DFT results

[PBEsol] Al3GaAs3P (space group R3m): lowest Γ-point phonon frequency excluding acoustic modes (imaginary reported as negative) = 84.52 cm^-1, lattice thermal conductivity at 300 K, averaged over x, y and z = 33.40 W/(m·K), κ_lat ⊥ c at 300 K = 31.96 W/(m·K), phonon thermal conductivity along the c-axis at 300 K = 36.29 W/(m·K), κl,avg (300 K, no isotope scattering) = 33.92 W/(m·K)
[SevenNet-l3i5+D3(BJ) (machine-learned potential)] La2CaO4 (space group Fd-3m): ΔEf = -3.3 eV atom⁻¹
[PBEsol] Ir2MoSi2 (space group P-3m1): ΔEf = -0.3 eV atom⁻¹
[PBEsol] YAP (AlYO3), ε_biax = -1.6% in the (001) plane: calculated band gap = 5.5 eV
[HSE06] YZn5 (space group P6/mmm): V/N = 17 A^3/atom [expt.: volume = 17.00 Å³/atom (diffraction)]
[PBEsol] AgLi3SrBa3As4 (space group Cm): V/N = 26 A^3/atom
[r2SCAN] InScN (space group R-3m): ΔEf = -1.1 eV atom⁻¹
[GFN1-xTB (tight binding)] Ge3Si2 (space group R-3m): V/N = 23 A^3/atom
[PET-OMAD-S (machine-learned potential)] AlIn4AgTe8 (space group P-42m): ΔEf = -0.3 eV atom⁻¹
[HSE06] Zn4Cd2S5Se (space group R3m): ρ = 4.509 g cm⁻³, mean nearest-neighbour distance = 2.383 angstrom, lattice parameter along the a axis = 3.969 angstrom, lattice parameter c = 58.77 angstrom, mean Cd-site bond distance (CN = 4) = 2.522 angstrom
[r2SCAN+D3(BJ)] TiZrHfS6 (space group P3m1), [11-20] axis strained uniaxially by -0.75%: V/N = 21 A^3/atom
[PBEsol on HSE06 bands with spin–orbit coupling] Be2SSe (space group P-4m2): directionally averaged electron mobility at 300 K = 614.7 cm2/V·s, basal-plane electron mobility at 300 K = 525.7 cm2/V·s, electron mobility along the c axis at 300 K = 792.7 cm2/V·s, Tr(μh)/3 at T = 300 K = 227.8 cm2/V·s, basal-plane hole mobility at 300 K = 243.0 cm2/V·s, hole mobility μh along [001] at 300 K = 197.3 cm2/V·s
[SevenNet-0 (machine-learned potential)] CuPtPd2 (space group P4/mmm): ΔEf = -0.1 eV atom⁻¹
[PET-OMat-S (machine-learned potential)] NbTi2W6Ta3 (space group Immm): B0 = 216 GPa
[r2SCAN] NiRuCoSc3 (space group I4/mmm) (remark: doubtful: a missing or small moment may come from starting with too little spin, or none): V/N = 16 A^3/atom
[optB88-vdW] TaHf2S2Se4 (space group P3m1): D(E) averaged from about 0.2 eV below to about 0.2 eV above EF = 0.318 states/eV per atom
[MS1] TiTaCo2Si2 (space group Amm2), -3.6% biaxial strain in the (010) plane: V/N = 13 A^3/atom
[PBEsol+D3(BJ)] Li3Na3TePo2 (space group Imm2), under uniaxial strain of +2.25% in the [001] direction, other dimensions fixed: strain energy Es = 1.701 meV/atom, uniaxial stress σ (positive in tension) = 0.832 GPa
[HSE12] SnSiGe2 (space group R3m), pressurized to 2 GPa: calculated lowest direct band-gap energy E_dir = 0.598 eV
[optPBE-vdW] MnCo2AuN (space group P4/mmm): lowest Γ-point phonon frequency excluding acoustic modes (imaginary reported as negative) = 130.1 cm^-1
[PBEsol] ScTiCuGa (space group P4mm): ΔEf = -0.4 eV atom⁻¹
[LDA] HCl (space group P63mc) (remark: without LO-TO splitting): highest phonon wavenumber at q = 0 (without LO–TO splitting) = 2743 cm^-1 [expt.: HCl (Cmc21): highest zone-centre phonon = 2748 cm⁻¹ (77 K, vibrational spectroscopy)]
[PBEsol] RuMgAs (space group P4/nmm): ΔEf = -0.4 eV atom⁻¹
[revTPSS] HfZrNi2 (space group Amm2): D(E) averaged from about 0.2 eV below to about 0.2 eV above EF = 0.662 states/eV per atom, average electron speed at the Fermi level = 3.179 10⁵ m/s
[r2SCAN] RhB (space group Immm): D(E) averaged from about 0.2 eV below to about 0.2 eV above EF = 0.405 states/eV per atom, average electron speed at the Fermi level = 3.924 10⁵ m/s, direction-averaged Drude plasma frequency = 4.330 eV, direction-averaged ρλ = 12.34 10⁻¹⁶ Ω m²
[r2SCAN] Sc2S3 (space group R-3): V/N = 22 A^3/atom
[HSE06] Ti3Mo3Ge2Si (space group P-62m), +1% uniaxial strain along [0001]: D(E) averaged from about 0.2 eV below to about 0.2 eV above EF = 0.557 states/eV per atom, strain energy Es = 1.029 meV/atom, uniaxial stress σ (positive in tension) = 2.258 GPa
[SG4] omega-phase Ti (remark: without LO-TO splitting): highest phonon wavenumber at q = 0 (without LO–TO splitting) = 225 cm^-1
[PBEsol] Li4RbCsBr6 (space group C2/m): V/N = 27 A^3/atom
[PET-OMAD-S (machine-learned potential)] MoGeSi (space group I4mm): B0 = 186 GPa
[r2SCAN] PbCaSe2 (space group P4/mmm): ρ = 6.000 g cm⁻³, mean nearest-neighbour distance = 3.038 angstrom, lattice parameter along the a axis = 4.296 angstrom, lattice parameter c = 6.075 angstrom, mean Pb-site bond distance (CN = 6) = 3.038 angstrom
[rVV10] Pt3SnZrSe10 (space group P3m1), pressurized to 1.5 GPa: V/N = 23 A^3/atom